Task: estimate the r2SCAN meta-GGA result for BaKAs (F-43m, cubic).
Answer: volume 39.6 Å³ per atom

Q: What does HSE12s give for ordered Ba0.5Sr0.5Ag2GeSi (Amm2, orthorhombic)?
A: The theoretical band gap is 0.00 eV.

Task: estimate the DFT-LDA result for nickel trialuminide (NiAl3) (C2/m, monoclinic) (uniaxial strain ε = -1% along [100]).
Answer: density of states within about 0.2 eV of the Fermi level 0.468 states/eV per atom and mean Fermi velocity 6.594 10⁵ m/s

Q: What does BEEF-vdW give for AlRu3NbTi (Amm2, orthorhombic)?
A: The formation energy is -0.65 eV per atom.

Measurements on unstrained Ba3V2O8 (hexagonal, R-3m) find a density of 5.14 g/cm³ (298 K). Measurements on unstrained Ba3V2O8 (R-3m) find a = 5.781, c = 21.289 Å (powder X-ray diffraction).
Task: estimate the r2SCAN meta-GGA result for barium orthovanadate (Ba3V2O8) (R-3m, rhombohedral) (biaxially strained by -0.5% in the (0001) plane).
Answer: lattice constant a 5.761 Å, lattice constant c 21.42 Å, density 5.194 g/cm³, mean distance to the nearest neighbour 1.929 Å, shortest distance from O to its first shell of neighbours 1.699 Å and longest distance from O to its first shell of neighbours 1.714 Å

Q: What does DFT (PBEsol) give for ScZnAsSe (R3m, rhombohedral)?
A: The volume is 25.0 Å³ per atom.

Task: estimate the DFT (PBEsol) result for WMgSe4 (P2/c, monoclinic).
Answer: volume 23.1 Å³ per atom

Task: estimate the DD-RSH-CAM result for AlIrZrMg (F-43m, cubic).
Answer: theoretical band gap 1.15 eV

Task: estimate the MS2 result for Sn2TiSc3N2 (P3m1, trigonal).
Answer: volume 16.2 Å³ per atom

Q: What does r2SCAN meta-GGA give for NbCoGa2 (P4/mmm) (-3% uniaxial strain along [100])?
A: The lowest optical phonon at the zone centre (negative if imaginary) is 117.1 cm⁻¹.

Task: estimate the r²SCAN+rVV10 result for NaSr2AsO (P4/mmm).
Answer: volume 22.5 Å³ per atom

Q: What does r²SCAN+D3(BJ) give for MoTa2NbB4 (Amm2, orthorhombic)?
A: The volume is 10.9 Å³ per atom.